{"formula": "orthorhombic BaSc2S4", "sg": "#63", "xc": "r²SCAN shifted to the HSE06 gap", "a-axis refractive index at 589 nm": 2.75, "index of refraction for b-polarized light (589 nm)": 2.68, "RI at 589 nm (along c)": 2.78}
{"formula": "monoclinic C7H11Cl4N2Sb", "sg": "#15", "xc": "r²SCAN+rVV10 shifted to the HSE06 gap", "refractive index at 18° from [001] at a wavelength of 589 nm": 1.85, "principal refractive index at 589 nm (15° from a)": 1.93, "index of refraction for b-polarized light (589 nm)": 2.05}
{"formula": "tetragonal Pd3PtS4", "sg": "#84", "xc": "r²SCAN shifted to the HSE06 gap", "refractive index at 589 nm (E ⊥ c)": 4.67, "RI at 589 nm (along c)": 4.55}
{"formula": "monoclinic KCoRhSe3", "sg": "#11", "xc": "r²SCAN shifted to the HSE06 gap", "refractive index at 20° from [001] at a wavelength of 589 nm": 2.91, "principal refractive index at 589 nm (34° from a)": 3.16, "principal refractive index at 589 nm (28° from b)": 3.87}
{"formula": "Ba2InAsS5", "sg": "Cmc21", "xc": "r²SCAN+rVV10 shifted to the HSE06 gap", "a-axis refractive index at 589 nm": 3.09, "index of refraction for b-polarized light (589 nm)": 2.60, "RI at 589 nm (along c)": 2.82}
{"formula": "tetragonal BaMgS2", "sg": "#129", "xc": "r²SCAN+rVV10 shifted to the HSE06 gap", "refractive index at 589 nm (E ⊥ c)": 2.21, "RI at 589 nm (along c)": 2.24}
{"formula": "monoclinic RbTlZnBr4", "sg": "#11", "xc": "r²SCAN+rVV10 shifted to the HSE06 gap", "index of refraction for b-polarized light (589 nm)": 1.92, "refractive index nearly perpendicular to (100) at a wavelength of 589 nm": 1.93, "refractive index at 7° from [001] at a wavelength of 589 nm": 1.97}
{"formula": "PtTiS4", "sg": "P2/m", "xc": "r²SCAN+rVV10 shifted to the HSE06 gap", "index of refraction for b-polarized light (589 nm)": 2.49, "refractive index at 42° from [001] at a wavelength of 589 nm": 3.58, "principal refractive index at 589 nm (41° from a)": 3.75}
{"formula": "monoclinic BaCo(SeO3)2", "sg": "#15", "xc": "r²SCAN+U shifted to the HSE06 gap", "principal refractive index at 589 nm (45° from a)": 1.78, "refractive index at 40° from [001] at a wavelength of 589 nm": 1.91, "index of refraction for b-polarized light (589 nm)": 1.92}
{"formula": "monoclinic Ba2SnS4", "sg": "#11", "xc": "r²SCAN+rVV10 shifted to the HSE06 gap", "index of refraction for b-polarized light (589 nm)": 2.28, "refractive index at 589 nm normal to the bc plane": 2.30, "RI at 589 nm (along c)": 2.34}
{"formula": "Cs6PoO6", "sg": "R-3", "xc": "r²SCAN shifted to the HSE06 gap", "refractive index at 589 nm (E ⊥ c)": 1.97, "RI at 589 nm (along c)": 1.96}
{"formula": "monoclinic CsKSnSeS2", "sg": "#12", "xc": "r²SCAN+rVV10 shifted to the HSE06 gap", "index of refraction for b-polarized light (589 nm)": 2.03, "refractive index at 589 nm normal to the bc plane": 2.14, "RI at 589 nm (along c)": 2.22}
{"formula": "orthorhombic chromium monouranate", "sg": "#60", "xc": "r²SCAN+U shifted to the HSE06 gap", "a-axis refractive index at 589 nm": 2.33, "index of refraction for b-polarized light (589 nm)": 2.39, "RI at 589 nm (along c)": 2.28}
{"formula": "orthorhombic Cs2KNaS2", "sg": "#72", "xc": "r²SCAN+rVV10 shifted to the HSE06 gap", "a-axis refractive index at 589 nm": 1.97, "index of refraction for b-polarized light (589 nm)": 1.99, "RI at 589 nm (along c)": 1.96}
{"formula": "rhombohedral Mn3CrO6", "sg": "#148", "xc": "r²SCAN+U shifted to the HSE06 gap", "refractive index at 589 nm (E ⊥ c)": 2.84, "RI at 589 nm (along c)": 3.12}
{"formula": "monoclinic La2AlN3", "sg": "#15", "xc": "r²SCAN shifted to the HSE06 gap", "principal refractive index at 589 nm (3° from a)": 2.70, "principal refractive index at 589 nm (axis nearly normal to the ab plane)": 2.80, "index of refraction for b-polarized light (589 nm)": 2.84}
{"formula": "monoclinic MnCl2·2H2O", "sg": "#12", "xc": "r²SCAN+U+rVV10 shifted to the HSE06 gap", "index of refraction for b-polarized light (589 nm)": 1.65, "principal refractive index at 589 nm (40° from a)": 1.66, "refractive index at 47° from [001] at a wavelength of 589 nm": 1.74, "measured": "refractive index 1.583 (at 589 nm, least principal value, grain immersion in white light)"}
{"formula": "monoclinic Ba2PaAs3", "sg": "#12", "xc": "r²SCAN+rVV10 shifted to the HSE06 gap", "refractive index at 589 nm normal to the bc plane": 3.12, "index of refraction for b-polarized light (589 nm)": 3.26, "RI at 589 nm (along c)": 3.05}
{"formula": "tetragonal Rb5AuBr4", "sg": "#139", "xc": "r²SCAN+rVV10 shifted to the HSE06 gap", "refractive index at 589 nm (E ⊥ c)": 1.79, "RI at 589 nm (along c)": 1.77}
{"formula": "tetragonal CsLiHgSe2", "sg": "#119", "xc": "r²SCAN+rVV10 shifted to the HSE06 gap", "refractive index at 589 nm (E ⊥ c)": 2.77, "RI at 589 nm (along c)": 2.67}
{"formula": "orthorhombic Ca8In2SiN4", "sg": "#72", "xc": "r²SCAN shifted to the HSE06 gap", "a-axis refractive index at 589 nm": 2.61, "index of refraction for b-polarized light (589 nm)": 3.16, "RI at 589 nm (along c)": 2.46}
{"formula": "monoclinic BaTeSe", "sg": "#9", "xc": "r²SCAN+rVV10 shifted to the HSE06 gap", "index of refraction for b-polarized light (589 nm)": 3.57, "principal refractive index at 589 nm (22° from a)": 2.16, "refractive index at 39° from [001] at a wavelength of 589 nm": 2.37}
{"formula": "rhombohedral Tl2SrMgCl6", "sg": "#148", "xc": "r²SCAN shifted to the HSE06 gap with spin–orbit coupling", "refractive index at 589 nm (E ⊥ c)": 1.90, "RI at 589 nm (along c)": 1.88}
{"formula": "monoclinic NaSbI4", "sg": "#12", "xc": "r²SCAN+rVV10 shifted to the HSE06 gap", "refractive index at 15° from [001] at a wavelength of 589 nm": 2.89, "principal refractive index at 589 nm (45° from a)": 2.92, "index of refraction for b-polarized light (589 nm)": 3.05}
{"formula": "orthorhombic Cs2Au2SnS4", "sg": "#70", "xc": "r²SCAN+rVV10 shifted to the HSE06 gap", "a-axis refractive index at 589 nm": 2.44, "index of refraction for b-polarized light (589 nm)": 2.31, "RI at 589 nm (along c)": 2.35}
{"formula": "monoclinic Na5PuO6", "sg": "#12", "xc": "r²SCAN shifted to the HSE06 gap", "principal refractive index at 589 nm (24° from a)": 2.02, "index of refraction for b-polarized light (589 nm)": 2.03, "refractive index at 44° from [001] at a wavelength of 589 nm": 2.04}
{"formula": "rhombohedral CaGa2As2O7", "sg": "#155", "xc": "r²SCAN shifted to the HSE06 gap", "refractive index at 589 nm (E ⊥ c)": 1.84, "RI at 589 nm (along c)": 1.75}
{"formula": "monoclinic Ge2OF4", "sg": "#9", "xc": "r²SCAN+rVV10 shifted to the HSE06 gap", "principal refractive index at 589 nm (56° from a)": 1.57, "refractive index at 24° from [001] at a wavelength of 589 nm": 1.60, "index of refraction for b-polarized light (589 nm)": 1.61}
{"formula": "low-temperature libethenite (dicopper hydroxide phosphate)", "xc": "r²SCAN shifted to the HSE06 gap", "index of refraction for b-polarized light (589 nm)": 1.77, "principal refractive index at 589 nm (12° from a)": 1.83, "refractive index at 25° from [001] at a wavelength of 589 nm": 1.89}
{"formula": "monoclinic RbPuSnSe3", "sg": "#11", "xc": "r²SCAN+rVV10 shifted to the HSE06 gap", "refractive index at 5° from [001] at a wavelength of 589 nm": 2.45, "refractive index nearly perpendicular to (100) at a wavelength of 589 nm": 2.64, "index of refraction for b-polarized light (589 nm)": 3.19}
{"formula": "monoclinic CaMgSn2Se4", "sg": "#10", "xc": "r²SCAN+rVV10 shifted to the HSE06 gap", "refractive index at 11° from [001] at a wavelength of 589 nm": 3.65, "index of refraction for b-polarized light (589 nm)": 3.66, "principal refractive index at 589 nm (30° from a)": 3.79}
{"formula": "monoclinic calcium bichromate", "sg": "#4", "xc": "r²SCAN shifted to the HSE06 gap", "principal refractive index at 589 nm (26° from a)": 1.98, "index of refraction for b-polarized light (589 nm)": 2.00, "refractive index at 11° from [001] at a wavelength of 589 nm": 2.02}